We ran DFT (LDA) on BaCuSn (100) (space group P4/nmm, no. 129) (7.0 Å film) and found that its E_vac − EF is 2.44 eV. When Mn3P (space group Cmcm) is calculated with DFT-HSE06 (remark: not the ground state), the calculated band gap is 0.00 eV. Experimentally, Mn3P (I-4) has a band gap of 0 eV (a metal, no gap). When antimonselite (Sb2Se3) is calculated with HSE06+D3, the mean atomic volume is 27.6 Å³ per atom. Measurements on Sb2Se3 (Pnma) find a volume of 27.09 Å³/atom (diffraction). We ran HSEsol on the point defect Li_i^× in K2MgCoH6 (space group P-3, no. 147) (30-atom cell) and found that its density of states within about 0.4 eV of the Fermi energy is 0.195 states/eV per atom. We ran optB88-vdW on Mg5Ni (110) (space group P4/mmm, no. 123) (6.6 Å film) and found that its E_vac − EF is 3.83 eV. When Ta7PbW8 (space group C2/m) (far pair) is calculated with MS-PBEl, the density of states within about 0.4 eV of the Fermi energy is 0.684 states/eV per atom. We ran PET-OMat-S (machine-learned potential) on Cs substituting for K in KRuO4 (space group I41/a) (1 in 4) and found that its energy of substitution is 0.03 eV. When ZrTi2N3 (space group C2/m, no. 12) is calculated with WC, the formation energy from the elements is -2.12 eV per atom.